CdS in P6_3mc, cobalt-on-cadmium substitution, site 2a at 0 0 0, in the growth that favours it most by r2SCAN+rVV10 with HSE06 band edges (remark: further charges may be stable) => energy of defect formation with the Fermi level at the gap centre 0.19 eV
Cd2Sn2SbP3 in C2, C on P's site, site 2b at 0 0.77 0.5 by DD-RSH-CAM => E(0/-1) - E_VBM 0.03 eV, E_CBM - E(0/-1) 0.76 eV
4H-ZnS(21-30) slab in P6_3mc, half a layer of Zn2S2 termination above ZnS by DFT-r2SCAN => Zn surface-atom displacement along the outward normal, referenced to the slab center -0.26 Å, S surface-atom displacement along the outward normal, referenced to the slab center 0.17 Å
orthorhombic Bi2SiO5 in Cmc2_1, fluorine-on-oxygen substitution, site 8b at 0.25 0.49 0.22, in the growth that favours it most by r2SCAN with HSE06 band edges => energy of defect formation with the Fermi level at the gap centre 0.04 eV
Sr2Bi in I4/mmm, (101) surface, ending in Sr over Sr and Bi and, on the other side, ending in Sr over Bi by r2SCAN+rVV10 => γ_avg 0.60 J m-2, mean tensile surface stress τ (in-plane average) 0.4 N/m
Co0.5Ru0.5Ga in Pm-3m, random solid solution by DFT-r2SCAN => average Co–Ga bond length 2.53 Å, average Ru–Ga bond length 2.56 Å
AgMg2GaS4(101) slab in I-42m, half a layer of Ag termination above S, from the bulk band edges by DFT-r2SCAN => VBM depth below vacuum 6.14 eV
CrBr3(10-17) slab in R-3, Br termination above Br, Br, Cr, Br and Cr, from the bulk band edges by DFT-HSE06 => conduction band minimum below the vacuum level 4.86 eV
TlLuTe2 in R-3m, self-trapped electron polaron by r2SCAN+rVV10 (remark: no self-trapped carrier was found) => self-trapping energy 0.00 eV
α-Mg3Bi2, aluminum-on-magnesium substitution, site 2d at 1/3 2/3 0.37 by DFT-HSE06 => E(+1/0) - E_VBM 0.24 eV, E_CBM - E(+1/0) 0.00 eV
ErPdAs in Pnma, dilute Pt dopant by DFT-r2SCAN (remark: it replaces Pd; with a chemical potential of -0.36 eV for the replaced atom) => ΔH_sol (elemental solute reference) -0.32 eV
BaAl4O7 in Pmn2_1, vacancy on the oxygen sublattice, site 4b at 0.13 0.73 0.83 by DD-RSH-CAM (remark: further charges may be stable) => E(+2/0) - E_VBM 5.62 eV, E_CBM - E(+2/0) 2.76 eV
Pd3In(110) slab in Pm-3m, half a layer of Pd termination above PdIn by DFT-r2SCAN => E_vac − E_F 4.52 eV
V2O5 in C2/m, interstitial vanadium by r2SCAN+rVV10 with HSE06 band edges (remark: further charges may be stable) => number of unpaired electrons in the +5 charge state 0.00, number of unpaired electrons in the +3 charge state 2, number of unpaired electrons in the +2 charge state 3
Li8TaNb7O24 in R3, Ta vacancy, in the growth that favours it most by r2SCAN with HSE06 band edges (remark: further charges may be stable) => energy of defect formation with the Fermi level at the gap centre 5.77 eV
AlPO4 in P6222 by DFT-r2SCAN => average volume per atom 14.2 Å³/atom [measured: AlPO4 (P3121): volume 12.86 Å³/atom (diffraction)]
BaAg2(0001) slab in P6/mmm, Ba termination above 2 Ag and, on the other side, 2 Ag termination above Ba by DFT-r2SCAN => γ_avg 0.69 J m-2, mean tensile surface stress τ (in-plane average) 0.4 N/m
GdCd2(0001) slab in P6/mmm, Gd termination above 2 Cd by DFT-r2SCAN => E_vac − E_F 2.54 eV
In3GaP4(110) slab in P-43m, InGaP2 termination above P, from the bulk band edges by DFT-r2SCAN => VBM depth below vacuum 5.50 eV
Ca6MgAl in I4/mmm, (103) surface, ending in half a plane of Mg over Ca by DFT-r2SCAN => E_surf 0.58 J m-2
kesterite Cu2ZnSnSe4 in I-4, antisite copper on the zinc sublattice by r2SCAN with HSE06 band edges => E(0/-1) - E_VBM 0.03 eV, E_CBM - E(0/-1) 0.75 eV
perovskite SrHfS3 in Pnma, hydrogen at an interstitial site by DD-RSH-CAM => E(+1/-1) - E_VBM 2.36 eV, E_CBM - E(+1/-1) 0.22 eV
SrV3O8(001) slab in C2/m, half a layer of Sr termination above O, from the bulk band edges by r2SCAN+U => VBM depth below vacuum 4.53 eV
La2ScTaO7 in Imma, neutral O vacancy, site 16j at 0.19 0.04 0.62, O-rich by DFT-r2SCAN => formation enthalpy 6.82 eV